Simulation summary

AlVBO5 (Pnnm) by r2SCAN+U => calculated least direct gap 1.17 eV
cesium oxide (P42/mnm) by HSE06 hybrid DFT => calculated least direct gap 1.57 eV; vs observed: Cs2O (R-3m): smallest direct gap = 2.2 eV (powder, 4.2 K, optical absorption)
Rb2CoO3 (Cmce) by HSE06 hybrid DFT => calculated least direct gap 3.14 eV, density 3.98 g/cm³, energy above competing phases -13 meV/atom
Cu5FeO4 (P-1) by HSE06 hybrid DFT => calculated least direct gap 2.02 eV, density 5.18 g/cm³, energy above competing phases 41 meV/atom
K2AuBi (Cmcm) by HSE06 hybrid DFT => calculated least direct gap 1.58 eV, calculated band gap with spin-orbit coupling 1.28 eV
Ca(BrO3)2 (P-3) by HSE06 hybrid DFT => calculated least direct gap 6.41 eV
AgSbO3 (Fd-3m) by r2SCANh => calculated least direct gap 1.93 eV, density 6.84 g/cm³, energy above competing phases -63 meV/atom; vs observed: band gap = 2.3 eV (powder, spectroscopic ellipsometry)
TcSiO4 (Cmmm) by HSE06 hybrid DFT => calculated least direct gap 2.48 eV
Ni3HfO5 (P21/c) by r2SCAN+U => calculated least direct gap 3.58 eV
YInTiO5 (C2/c) by r2SCAN meta-GGA => calculated least direct gap 3.11 eV
TlMgGaF6 (Imma) by HSE06 hybrid DFT => calculated least direct gap 6.72 eV, calculated band gap with spin-orbit coupling 6.38 eV
LiCrTe2 (Fd-3m) by HSE06 hybrid DFT => calculated least direct gap 1.09 eV
C2NF3 (R3m) by HSE06+D3 => calculated least direct gap 9.13 eV, density 1.70 g/cm³, energy above competing phases 359 meV/atom
Fe8Ti3O18 (P3) by r2SCAN+U => calculated least direct gap 2.39 eV
Li2CuVO4 (Pmn21) by r2SCAN+U => calculated least direct gap 1.63 eV
ScKr2F7 (P4mm) by HSE06 hybrid DFT => calculated least direct gap 4.65 eV
K4MnGa3O8(OH)4 (P1) by HSE06 hybrid DFT => calculated least direct gap 2.16 eV, calculated band gap with spin-orbit coupling 2.16 eV
SrBeScBO5 (Cm) by r2SCAN meta-GGA => calculated least direct gap 3.83 eV
Zr8O10N2Se3 (R-3m) by HSE06 hybrid DFT => calculated least direct gap 1.98 eV, calculated band gap with spin-orbit coupling 0.54 eV
Ca2Mg7Al3P9 (P63) by HSE06 hybrid DFT => calculated least direct gap 2.02 eV
Gd2TaO5 (P42/m) by r2SCAN meta-GGA => calculated least direct gap 1.50 eV
ZnTe2O3F4 (Pmn21) by HSE06+D3 => calculated least direct gap 5.03 eV, density 5.45 g/cm³, energy above competing phases 72 meV/atom
ZrRuSe (F-43m) by r2SCAN meta-GGA => calculated least direct gap 0.16 eV
LaBiFe2O6 (R3) by HSE06 hybrid DFT => calculated least direct gap 3.43 eV; vs observed: LaBiFe2O6 (orthorhombic perovskite, Pnma): band gap = 2.17 eV (ceramic, UV-Vis-NIR diffuse reflectance)
cadmium pyroniobate (Fd-3m) by HSE06 hybrid DFT => calculated least direct gap 4.01 eV, calculated band gap with spin-orbit coupling 3.54 eV
Ca3TiOS4 (P-1) by r2SCAN meta-GGA => calculated least direct gap 0.99 eV
alpha-Sr2CrO4 (I4/mmm) by r2SCANh => calculated least direct gap 1.56 eV, density 5.34 g/cm³, energy above competing phases 13 meV/atom; vs observed: Sr2CrO4 (I4/mmm): band gap = 0.3 eV (film, in-plane optical conductivity)
Na2RaSiO4 (I-42m) by HSE06 hybrid DFT => calculated least direct gap 5.23 eV
SnRu2Se4 (P21/c) by r2SCAN+rVV10 => calculated least direct gap 0.24 eV
InGeSbO6 (P312) by HSE06 hybrid DFT => calculated least direct gap 3.66 eV
BiNbSbSe6 (P-1) by r2SCAN meta-GGA => calculated least direct gap 0.92 eV
Y4MnN5 (I4/m) by r2SCAN meta-GGA => calculated least direct gap 0.53 eV